tetragonal AlAuGeSe4 [I-4] by r²SCAN => D_calc 5.82 g/cm3, E_hull (compound itself excluded from the hull) 49 meV atom⁻¹, atomisation energy per atom 3.48 eV/atom
rhombohedral Bi2K2Li2Sr [R-3m] by HSE06+D3 => magnetization M 0.00 Bohr magnetons per atom
LaZn3As3 [Pnma] by HSEsol => volume per atom 20.8 Å³ per atom; vs expt.: volume = 21.41 Å³/atom (296 K, diffraction)
orthorhombic TaW [Imma] by r²SCAN => E_hull (compound itself excluded from the hull) -3 meV atom⁻¹, density of states at the Fermi level 0.68 per eV per atom